Calculated properties

orthorhombic K₂PdPtO₄ (Amm2, orthorhombic) was studied in r²SCAN, where its average volume per atom equals 18.9 Å³ per atom.
orthorhombic YZn₄Ga₂ (Cmmm, orthorhombic) was studied in r²SCAN, where its average volume per atom equals 16.9 Å³ per atom.
Within r²SCAN, tetragonal Mg₂RhGa₈ (P4/mmm, tetragonal) is found to have an average volume per atom of 17.3 Å³ per atom.
tetragonal ScCo₄Zn₈ (I4/mmm, tetragonal) was studied in r²SCAN, where its average volume per atom equals 13.6 Å³ per atom.
Within r²SCAN, tetragonal PrNd₄N₅ (I4, tetragonal) is found to have an average volume per atom of 17.3 Å³ per atom.
Within r2SCAN+rVV10, tetragonal ordered TlI₀.₈Cl₀.₂ (I4, tetragonal) is found to have an average volume per atom of 39.8 Å³ per atom.
Within r2SCAN+rVV10, trigonal W(PO₄)₂ (P3̄m1, trigonal) is found to have an average volume per atom of 11.8 Å³ per atom.
Ba2Pd4ZnIn3 (P-4m2) was studied in r²SCAN, where its average volume per atom equals 24.0 Å³ per atom.
orthorhombic YRuB₄ (Pbam, orthorhombic) was studied in r²SCAN, where its average volume per atom equals 10.1 Å³ per atom.
Within r2SCAN+rVV10, monoclinic (H₃O)CF₃SO₃ (P2₁/c, monoclinic) is found to have an average volume per atom of 10.7 Å³ per atom. Measurements on it find a volume of 11.89 Å³/atom (diffraction).
Within r2SCAN+rVV10, monoclinic ordered Zr₂Te₂.₅Se₀.₅ (C2/m, monoclinic) is found to have an average volume per atom of 27.2 Å³ per atom.
Within r2SCAN+rVV10, triclinic UCl₃·7H₂O (P1̄, triclinic) is found to have an average volume per atom of 10.5 Å³ per atom.
Within r²SCAN, Zr23S32 (P1) is found to have an average volume per atom of 20.3 Å³ per atom.
monoclinic C₆H₁₈F₄O₂P₂Si (P2₁/c, monoclinic) was studied in r2SCAN+rVV10, where its average volume per atom equals 8.8 Å³ per atom. In experiments on it, the volume is 9.30 Å³/atom (120 K, diffraction).
KAg2GaF6 (P21/c) was studied in r²SCAN, where its average volume per atom equals 14.7 Å³ per atom.
Within r2SCAN+U, monoclinic BaFeCr₂O₈ (C2/m, monoclinic) is found to have an average volume per atom of 15.2 Å³ per atom.